Simulation summary

Formula; Symmetry; Theory; Cell volume per atom [Å³ per atom]; experiment
tetragonal Ge₂Ir₂Zn; P-4c2, No. 116; r²SCAN; 15.5; -
orthorhombic Al₇Ga₂Mn₈Sn; Cmcm, No. 63; r²SCAN; 15.1; -
zinc-blende indium monoarsenide; -; HSEsol; 27.7; volume = 27.79 Å³/atom (diffraction)
rhombohedral Nb₃O₆Sc; R-3, No. 148; r²SCAN; 13.7; -